As measured, NaMnF4 (P21/c) has a volume of 12.78 Å³/atom (diffraction). Calculations on NaMnF4 (C2/m) with DFT-r2SCAN yield an atomic volume of 12.9 Å³ per atom.
With DFT-r2SCAN, we obtain for tetragonal Re2TlNaO8 (I-4) a calculated VBM–CBM gap of 3.24 eV.
With r2SCAN+rVV10, we obtain for monoclinic Sn2MgF6 (C2) a magnetic moment per atom of 0.00 μB per atom.
Calculations on cubic WSI (F-43m) with DFT-HSE06 yield a calculated VBM–CBM gap of 1.98 eV.
In experiments on Mn2O3 (cubic, Ia-3), the formation enthalpy is -958 kJ/mol, or -1.99 eV/atom (298 K). With r2SCAN+U, we obtain for trigonal manganic oxide (P-31c) an E_form of -1.97 eV atom⁻¹.
With DFT-r2SCAN, we obtain for tetragonal La4BaSb4Se (I4/mmm) a magnetic moment per atom of 0.00 μB per atom.
Calculations on monoclinic Ba2CuO4H2 (C2/c) with r2SCAN+rVV10 yield an atomic volume of 13.3 Å³ per atom.
Experimentally, SrCO3 (Pnma) has a volume of 12.84 Å³/atom (diffraction). Calculations on strontianite (strontium carbonate) (Pnma) with DFT-PBE yield an atomic volume of 13.4 Å³ per atom.
Calculations on orthorhombic B3O4F (Pca21) with DD-r2SCANH yield an excess of the smallest direct bandgap over the fundamental bandgap at the DD-r2SCANH level of 0.16 eV.
Calculations on MoMn2B2C (Cmmm) with DFT-PBE yield an E_form of -0.35 eV atom⁻¹.
With r2SCAN+U, we obtain for CrVO3(PO4) (P1) a magnetic moment per atom of 0.20 μB per atom.
With DFT-r2SCAN, we obtain for rhombohedral IrMnK2O6 (R3) an E_form of -1.50 eV atom⁻¹.
With DFT-HSE06, we obtain for orthorhombic Mn2CaF6 (Immm) a calculated VBM–CBM gap of 5.87 eV.
Calculations on tetragonal argentic fluoride (I4/mcm) with DD-r2SCANH with spin-orbit coupling yield an excess of the smallest direct bandgap over the fundamental bandgap at the DD-r2SCANH level of 0.00 eV.
Calculations on CrNi3B4 (Pm) with DFT-r2SCAN yield a maximum atomic magnetic moment μ_max of 0.51 μ_B, a saturation magnetization of 0.09 T, a magnitude of the spin polarization at the Fermi level of 21 % and a ferromagnetic stabilization energy relative to the lowest competing magnetic order of 1 meV per magnetic atom.
With DFT-r2SCAN, we obtain for hexagonal Sn2Ca6Ge (P-62m) a magnetic moment per atom of 0.00 μB per atom.
Calculations on cubic magnesium fluorozirconate (element: Mg, temperature: 800, vacancies: 2) with PET-MAD corrected by r2SCAN+rVV10, by classical dynamics (remark: an upper limit) yield a log10 Mg self-diffusivity (or upper limit) in MD simulations with a DFT-corrected force field at T = 800 K and 2% Mg-site vacancy concentration of -7.79 cm²/s and a log₁₀ σ_Mg (ionic, 800 K, 2% of Mg sites vacant, MD with DFT-corrected potential, value or upper limit) of -2.92 S/cm.
Calculations on trigonal AuK2As (P-3m1) with r2SCAN+rVV10 yield an E_form of -0.54 eV atom⁻¹.
With r2SCAN+rVV10, we obtain for triclinic CrBaO3Cl2 (P1) an E_form of -2.22 eV atom⁻¹.
With DFT-r2SCAN, we obtain for NiPdP2S2 (P21) a density of 4.82 g/cc, an energy relative to competing phases of 49 meV per atom and an E_coh of 4.01 eV atom⁻¹.
Calculations on CrBe2C2 (P63/mmc) (no spin) with DFT-r2SCAN yield an E_form of -0.05 eV atom⁻¹.
With DFT-HSE06, we obtain for orthorhombic lithium orthotitanate (Cmcm) a calculated VBM–CBM gap of 6.56 eV.
When MoLaBO6 (P21/c) is measured, the volume is 12.84 Å³/atom (173 K, diffraction). With r2SCAN+rVV10, we obtain for monoclinic MoLaBO6 (P21) an atomic volume of 12.7 Å³ per atom.
With DFT-HSE06, we obtain for orthorhombic Cs3N5O4 (Imm2) a calculated VBM–CBM gap of 4.41 eV.
Calculations on Mn2O(CO3) (Cc) with r2SCAN+U yield a density of 3.65 g/cc and an energy relative to competing phases of 103 meV per atom.
With DFT-HSE06, we obtain for trigonal lutetium tellurate (P-31c) a magnetic moment per atom of 0.00 μB per atom.
Calculations on hexagonal NbCrO2 (P-6m2) with DFT-r2SCAN yield an E_form of -2.06 eV atom⁻¹.
Calculations on tetragonal LiBC2N4 (I-42d) with r2SCAN+rVV10 yield a density of 1.95 g/cc, an energy relative to competing phases of 200 meV per atom and an E_coh of 5.72 eV atom⁻¹.
With DFT-PBE, we obtain for orthorhombic LuLaSeS2 (Pnma) a calculated VBM–CBM gap of 0.65 eV.
With DFT-PBE, we obtain for monoclinic Re2Y5O12 (C2/m) an E_form of -2.92 eV atom⁻¹.
When FeO(OH) (goethite, Pnma) is measured, the density is 4.2 g/cm³ (specific gravity of mineral). Calculations on epsilon-iron(III) oxyhydroxide with DFT-r2SCAN yield a density of 4.48 g/cc, an energy relative to competing phases of 11 meV per atom and an E_coh of 4.61 eV atom⁻¹.
With DFT-r2SCAN, we obtain for rhombohedral PtPdF6 (R-3) a density of 6.59 g/cc, an energy relative to competing phases of -95 meV per atom and an E_coh of 3.41 eV atom⁻¹.